Compound	Space group	System	Functional	Result	experimental value
Hf3ZrTa2N6	C2	+1.2% uniaxial strain along [001]	DFT-PBE	lattice constant a 9.290 Å; lattice constant b 5.347 Å; c 6.385 Å; ρ_calc 12.95 g/cm^3; mean NN distance 2.231 Å; distance from hafnium to the closest atom in its first coordination shell 2.233 Å	-
ordered GeS0.25Se0.5Te0.25	Pm, #6	under uniaxial strain of +3% in the [001] direction	rev-vdW-DF2	lattice constant a 4.392 Å; lattice constant b 3.935 Å; c 11.40 Å; ρ_calc 5.126 g/cm^3; mean NN distance 2.561 Å; distance from sulfur to the closest atom in its first coordination shell 2.411 Å	-
Al6NP3Sb2	P3m1, #156	-	DFT-r2SCAN	lattice constant a 3.912 Å; c 19.40 Å; ρ_calc 3.308 g/cm^3; mean NN distance 2.320 Å; distance from antimony to the closest atom in its first coordination shell 2.546 Å; d_max from Sb to its first coordination shell 2.665 Å	-
BaPb2Sn3O9	P4/mmm, #123	+2% (001) biaxial strain	DFT-PBE	lattice constant a 4.231 Å; c 12.28 Å; ρ_calc 7.943 g/cm^3; mean NN distance 2.250 Å; distance from tin to the closest atom in its first coordination shell 2.032 Å; d_max from Sn to its first coordination shell 2.116 Å	-
InNbS4	P-6m2, #187	-	PBE+D3(BJ)	lattice constant a 3.400 Å; c 12.07 Å; ρ_calc 4.614 g/cm^3; mean NN distance 2.546 Å; distance from niobium to the closest atom in its first coordination shell 2.490 Å; d_max from Nb to its first coordination shell 2.490 Å	-
ScNbNi2	Pm, #6	-	DFT-PBEsol	lattice constant a 2.990 Å; lattice constant b 4.102 Å; c 5.027 Å; ρ_calc 7.190 g/cm^3; mean NN distance 2.590 Å; conventional-cell β 107.0 deg	-
monoclinic potassium hexachlorostannate	-	+2.4% (010) biaxial strain	DFT-r2SCAN	lattice constant a 7.236 Å; lattice constant b 7.026 Å; c 12.49 Å; ρ_calc 2.612 g/cm^3; mean NN distance 2.619 Å; distance from tin to the closest atom in its first coordination shell 2.447 Å	K2SnCl6 (P21/c): a = 6.983, b = 7.012 Å (40 K, neutron powder diffraction, on the paper's own axes); unstrained K2SnCl6 (cubic, Fm-3m): density 2.71 g/cm³
Li2AuSn	F-43m, #216	at a pressure of 3 GPa	DFT-PBEsol	lattice constant a 6.364 Å; ρ_calc 8.495 g/cm^3; mean NN distance 2.755 Å; distance from gold to the closest atom in its first coordination shell 2.755 Å; d_max from Au to its first coordination shell 2.755 Å; dilatation ΔV/V -4.026 %	Li2AuSn (F-43m) at ambient pressure: a = 6.438 Å (diffraction)
Ga4P3As	Amm2	at 1.5 GPa	DFT-r2SCAN	lattice constant a 3.870 Å; lattice constant b 7.740 Å; c 10.95 Å; ρ_calc 4.525 g/cm^3; mean NN distance 2.357 Å	-
calcium carbide-I	I4/mmm, #139	-	DFT-r2SCAN	lattice constant a 3.873 Å; c 6.406 Å; ρ_calc 2.216 g/cm^3; mean NN distance 1.695 Å	a = 3.878, c = 6.383 Å (tetragonal), density 2.22 g/cm³ (C11 tetragonal)
ordered Sn0.25Si0.75O2	C2, #5	under uniaxial strain of -0.5% in the [001] direction	DFT (LDA)	lattice constant a 7.011 Å; lattice constant b 6.947 Å; c 7.041 Å; ρ_calc 3.205 g/cm^3; mean NN distance 1.645 Å; distance from silicon to the closest atom in its first coordination shell 1.612 Å	-
HfTi4N5	Immm	-	DFT-PBE	lattice constant a 3.054 Å; lattice constant b 4.322 Å; c 15.27 Å; ρ_calc 7.251 g/cm^3; mean NN distance 2.132 Å; distance from hafnium to the closest atom in its first coordination shell 2.161 Å	-
ilmenite-type manganese metastannate	R-3, #148	under uniaxial strain of +0.75% in the [1-100] direction	DFT-PBEsol	lattice constant a 5.384 Å; c 14.40 Å; ρ_calc 6.141 g/cm^3; mean NN distance 2.061 Å; distance from tin to the closest atom in its first coordination shell 2.050 Å; d_max from Sn to its first coordination shell 2.136 Å	unstrained MnSnO3 (R-3): a = 5.359, c = 14.505 Å (diffraction)
tetragonal lead titanate	-	+3% (001) biaxial strain	DFT-PBEsol	lattice constant a 3.991 Å; mean NN distance 2.028 Å; distance from lead to the closest atom in its first coordination shell 2.540 Å; d_max from Pb to its first coordination shell 2.847 Å	unstrained PbTiO3 (tetragonal perovskite, P4mm): a = 3.902, c = 4.156 Å (single crystal, 298 K, neutron diffraction)
WMo3N2	Imm2	-1.6% biaxial strain in the (100) plane	DFT-PBE	lattice constant a 4.252 Å; lattice constant b 4.173 Å; c 8.104 Å; ρ_calc 11.54 g/cm^3; mean NN distance 2.090 Å; distance from nitrogen to the closest atom in its first coordination shell 2.087 Å	-
SnS2	Fd-3m	-	DFT-PBE	lattice constant a 10.54 Å; ρ_calc 4.144 g/cm^3; mean NN distance 2.602 Å; distance from tin to the closest atom in its first coordination shell 2.602 Å; d_max from Sn to its first coordination shell 2.602 Å	SnS2 (berndtite, P-3m1): density 4.5 g/cm³ (synthetic)
KNaI2	R-3m	+3% biaxial strain in the (0001) plane	DFT-PBEsol	lattice constant a 4.855 Å; c 22.67 Å; ρ_calc 3.400 g/cm^3; mean NN distance 3.333 Å; distance from sodium to the closest atom in its first coordination shell 3.282 Å; d_max from Na to its first coordination shell 3.282 Å	-
RbSnClI2	P4/mmm, #123	at a pressure of 4 GPa	DFT-PBE	lattice constant a 5.948 Å; c 5.263 Å; ρ_calc 4.400 g/cm^3; mean NN distance 3.036 Å; mean distance d_avg of the 12 nearest atoms from the Rb site 4.049 Å	-
L12 MnNi3	Pm-3m	-	DFT-PBE	lattice constant a 3.566 Å; ρ_calc 8.461 g/cm^3; mean NN distance 2.521 Å	a = 3.59 Å (L1_2)
ferroelectric lithium niobate	-	-	DFT-PBEsol	lattice constant a 5.133 Å; c 13.81 Å; ρ_calc 4.673 g/cm^3; mean NN distance 1.917 Å; distance from oxygen to the closest atom in its first coordination shell 1.884 Å; d_max from O to its first coordination shell 2.238 Å	a = 5.148, c = 13.863 Å (297 K), density 4.64 g/cm³ (298 K)
InGaAlN3	Cm, #8	-	DFT-r2SCAN	lattice constant a 10.85 Å; lattice constant b 3.248 Å; c 4.630 Å; ρ_calc 5.706 g/cm^3; mean NN distance 1.941 Å; conventional-cell β 115.3 deg	-
KCr2O4	Pnma, #62	-	PBE+U	lattice constant a 9.456 Å; lattice constant b 3.020 Å; c 11.15 Å	-
cobalt(II) oxide (CoO)	I-4m2, #119	-	DFT-PBE	lattice constant a 3.214 Å; c 4.416 Å; ρ_calc 5.455 g/cm^3; mean NN distance 1.950 Å; distance from cobalt to the closest atom in its first coordination shell 1.950 Å; d_max from Co to its first coordination shell 1.950 Å	CoO (Fm-3m): density 6.438 g/cm³ (298 K)
HgPtP	P4/nmm, #129	at a pressure of 1.5 GPa	DFT-PBE	lattice constant a 3.765 Å; c 7.695 Å; ρ_calc 12.99 g/cm^3; mean NN distance 2.430 Å; average first-shell bond length around the P site 2.315 Å	-
Hf2ZrSe6	P-3m1, #164	-1% (0001) biaxial strain	PBE+D3(BJ)	lattice constant a 3.687 Å; c 18.25 Å; ρ_calc 7.125 g/cm^3; mean NN distance 2.667 Å; distance from selenium to the closest atom in its first coordination shell 2.663 Å; d_max from Se to its first coordination shell 2.673 Å	-
ordered Ta0.2Nb0.8N	R-3m, #166	-	DFT-PBE	lattice constant a 3.131 Å; c 38.13 Å; ρ_calc 9.579 g/cm^3; mean NN distance 2.201 Å; distance from tantalum to the closest atom in its first coordination shell 2.186 Å; d_max from Ta to its first coordination shell 2.186 Å	-
AuCuSn2	P-3m1, #164	-	DFT-PBE	lattice constant a 4.310 Å; c 5.338 Å; ρ_calc 9.630 g/cm^3; mean NN distance 2.719 Å	a = 4.26, c = 5.269 Å (single crystal, X-ray diffraction)
lead fluoride (PbF2)	Fm-3m, #225	-3% (111) biaxial strain	DFT-PBEsol	lattice constant a 5.846 Å; ρ_calc 8.175 g/cm^3; mean NN distance 2.511 Å; distance from fluorine to the closest atom in its first coordination shell 2.511 Å; d_max from F to its first coordination shell 2.593 Å; strain component in the direction normal to (111) 3.551 %	unstrained PbF2 (CaF2 type (C1), Fm-3m): a = 5.93 Å (phase stable above 200 C); unstrained PbF2 (cubic, Fm-3m): density 7.75 g/cm³
2H delafossite copper indium oxide	-	+0.8% (11-20) biaxial strain	DFT-PBEsol	lattice constant a 3.323 Å; c 11.63 Å; ρ_calc 6.332 g/cm^3; mean NN distance 1.923 Å; distance from indium to the closest atom in its first coordination shell 2.187 Å; d_max from In to its first coordination shell 2.201 Å	-
SnGeSeTe	Pmn21	+1.5% biaxial strain in the (010) plane	rev-vdW-DF2	lattice constant a 4.265 Å; lattice constant b 11.74 Å; c 4.538 Å; ρ_calc 5.814 g/cm^3; mean NN distance 2.764 Å; distance from tin to the closest atom in its first coordination shell 2.760 Å	-
WCrO4	Immm, #71	-	DFT-PBE	lattice constant a 5.785 Å; lattice constant b 6.553 Å; c 6.794 Å; ρ_calc 7.734 g/cm^3; mean NN distance 1.950 Å; distance from oxygen to the closest atom in its first coordination shell 1.919 Å	-
CaCd2P2	P-3m1, #164	under uniaxial strain of +0.8% in the [11-20] direction	DFT-PBEsol	lattice constant a 4.254 Å; c 6.916 Å; ρ_calc 4.983 g/cm^3; mean NN distance 2.671 Å; distance from cadmium to the closest atom in its first coordination shell 2.601 Å; d_max from Cd to its first coordination shell 3.123 Å	unstrained CaCd2P2 (CaAl2Si2 type, P-3m1): density 4.87 g/cm³ (X-ray density, X-ray diffraction); unstrained CaCd2P2 (P-3m1): a = 4.277, c = 7.031 Å (diffraction)